DFT results

HSE06+D3(BJ) predicts that monoclinic SnSr2I6 in C2/m (under biaxial strain of +3% in the (001) plane, other dimensions fixed) has a calculated VBM–CBM gap of 2.94 eV.
r2SCAN gives rhombohedral ZnCo4Nb3 in R-3m a net magnetic moment μ of 0.63 μB per atom.
PBEsol gives Rb2NaRhF6 in Fm-3m a volumetric mass density of 4.496 g/cm3, an average distance from each atom to its closest neighbor of 2.212 angstrom, a unit cell dimension a of 8.467 angstrom and a mean distance between the rubidium site and the 12 closest atoms of 2.997 angstrom. In the lab, it shows a density of 4.42 g/cm³ (elpasolite, powder) and a = 8.492 Å (diffraction).
HSE06 predicts that hexagonal Ag3Mg in P63/mmc has a calculated VBM–CBM gap of 0.00 eV.
GAM predicts that tetragonal ScCu2CrN in P4/mmm (remark: doubtful) has an E_f of 0.34 eV/atom.
r2SCAN+D4 gives antifluorite Li2O (+3% [001] uniaxial strain) a lowest optical phonon frequency at Γ (imaginary shown as negative) of 443.1 1/cm, an average ε∞ of 2.740, a n_avg (long-wavelength limit, mean over directions) of 1.655 and a birefringence (ne − no) of -0.002. In the lab, unstrained Li2O (Fm-3m) shows an electronic permittivity of 2.68 (infrared reflectivity). In the lab, unstrained Li2O (cubic, Fm-3m) shows a refractive index of 1.644 (at 589 nm, 298 K).
r2SCAN+SOC predicts that tetragonal CuFe3 in I4/mmm has an electronic density of states near the Fermi level (within about 0.2 eV) of 0.608 states/eV per atom, a largest single-site spin moment (m_max) of 2.864 Bohr magnetons and a maximum absolute local orbital moment of 0.046 Bohr magnetons.
r2SCAN gives triclinic BiBa4As3O10 in P1 (with the lattice vectors of Ba4BiSb3O10) (remark: without LO-TO splitting) a top zone-centre optical mode of 718 1/cm.
HSE06 gives monoclinic NbAu3SeS2Te in Cm a volumetric mass density of 7.130 g/cm3, an average distance from each atom to its closest neighbor of 2.458 angstrom, a unit cell dimension a of 8.317 angstrom, a lattice parameter b of 8.828 angstrom, a lattice parameter c of 6.060 angstrom and a lattice parameter β (conventional cell) of 92.20 deg.
MACE-MPA-0 (machine-learned potential) predicts that triclinic Hf2Hg3Cs2S8 in P-1 has a volume per atom of 32.2 Å^3/atom.
PBEsol predicts that rhombohedral InNi3Zn2 in R-3m has an electronic density of states near the Fermi level (within about 0.2 eV) of 0.849 states/eV per atom, a GH of 34.08 GPa, a Hill-averaged Young's modulus of 93.64 GPa, an elastic modulus C11 of 184.2 GPa, an elastic modulus C12 of 123.6 GPa and an elastic modulus C13 of 96.00 GPa.
EV93 predicts that rhombohedral AlSc2LuN4 in R3m has a CBM effective mass of 0.27 mₑ.
r2SCAN+D4 predicts that tetragonal GaAlAg2S4 in I-4 has an average ε∞ of 5.715, a n_avg (long-wavelength limit, mean over directions) of 2.391 and a birefringence (ne − no) of -0.068.
r2SCAN gives CuSiPS in R3m (remark: doubtful) an average κL at room temperature of 16.54 W/(m·K), a c-axis lattice thermal conductivity at room temperature of 12.42 W/(m·K) and an orientation-averaged phonon thermal conductivity at room temperature for isotopically pure material of 16.76 W/(m·K).
TM gives cubic Zn2PtHf in F-43m a volume per atom of 15.5 Å^3/atom.
PET-OMat-S (machine-learned potential) gives orthorhombic SnNi4Dy in Cmmm a GH of 60.94 GPa, a Hill-averaged Young's modulus of 158.8 GPa, a Poisson's ratio (Voigt–Reuss–Hill average) of 0.302, a polycrystalline longitudinal sound velocity of 4.785 km s⁻¹, a transverse elastic wave velocity in the polycrystal of 2.546 km s⁻¹ and a Debye temperature from elastic constants of 342.0 K.
PBEsol gives rhombohedral Ga2In3As2Sb3 in R3m a volume per atom of 29.6 Å^3/atom.
MACE-MPA-0 (machine-learned potential) predicts that triclinic ordered Si0.625Ge0.375 in P1 (remark: without LO-TO splitting) has a top zone-centre optical mode of 349 1/cm.
TM gives tetragonal AlInAu2Se4 in I-4 (with the lattice vectors of Ag2InAlSe4) a calculated VBM–CBM gap of 0.00 eV.
PBEsol predicts that triclinic Nb5TaAs2P4 in P1 has a compression modulus of 196 GPa.
HSE06 gives TiIrRuGe in I-4m2 a lowest optical phonon frequency at Γ (imaginary shown as negative) of 114.5 1/cm.
r2SCAN predicts that tetragonal TaMgN2 in I41/amd has a volumetric mass density of 9.530 g/cm3, an average distance from each atom to its closest neighbor of 2.144 angstrom, a unit cell dimension a of 4.288 angstrom, a lattice parameter c of 8.843 angstrom and a mean distance between the tantalum site and the 6 closest atoms of 2.170 angstrom.
PBEsol gives orthorhombic AlCuW in Imma an electronic density of states near the Fermi level (within about 0.2 eV) of 0.322 states/eV per atom, a GH of 132.4 GPa, a Hill-averaged Young's modulus of 330.4 GPa, a free-carrier plasma energy averaged over all directions of 3.238 eV, a product of resistivity and electron mean free path, averaged over directions of 21.64 10⁻¹⁶ Ω m² and a Poisson's ratio (Voigt–Reuss–Hill average) of 0.248.
EAM (force field) gives orthorhombic Mo5Ta in Cmmm (+1% (001) biaxial strain) a strain energy per atom of 4.107 meV atom⁻¹ and an average of the two in-plane principal stresses (tension taken as positive) of 4.048 GPa.
r2SCAN predicts that cubic AuCaSrP in F-43m has a compression modulus of 54 GPa.
HSE06 predicts that PtCu3 in Pm-3m (at 3 GPa) (remark: doubtful) has an average band velocity magnitude at EF of 8.297 10⁵ m/s.
HSE06 gives orthorhombic AlGaZn2Li in F222 an electronic density of states near the Fermi level (within about 0.4 eV) of 0.304 states/eV per atom and a highest zone-center phonon frequency of the computed cell of 303.5 1/cm.
B3LYP gives coesite (SiO2) (-1% (010) biaxial strain) a calculated minimum vertical band gap of 8.363 eV. Measurements on unstrained SiO2 (P42/mnm) find an optical gap of 8.75 eV (single crystal, 290 K, optical absorption threshold).
r2SCAN predicts that monoclinic SnIrTe4 in C2/m has a unit cell dimension a of 13.38 angstrom, a lattice parameter b of 4.096 angstrom, a lattice parameter c of 7.235 angstrom, a volumetric mass density of 7.948 g/cm3, an average distance from each atom to its closest neighbor of 2.721 angstrom and a lattice parameter β (conventional cell) of 120.1 deg.
PET-OMat-S (machine-learned potential) gives Ti3Si4C7 in R3m (-1% biaxial strain in the (10-10) plane) a strain energy per atom of 2.850 meV atom⁻¹ and an average of the two in-plane principal stresses (tension taken as positive) of -3.986 GPa.
optB88-vdW predicts that CdI2-type SiS2 in P-3m1 (+0.75% uniaxial strain along [11-20]) has a lowest optical phonon frequency at Γ (imaginary shown as negative) of 230.0 1/cm.
r2SCAN gives tetragonal CuO in P42/mmc (uniaxial [100] strain of -2.4%, laterally clamped) (remark: without LO-TO splitting) a top zone-centre optical mode of 546 1/cm. In the lab, unstrained CuO (monoclinic tenorite, C2/c) shows a highest zone-centre phonon of 633.5 cm⁻¹ (powder, in situ Raman).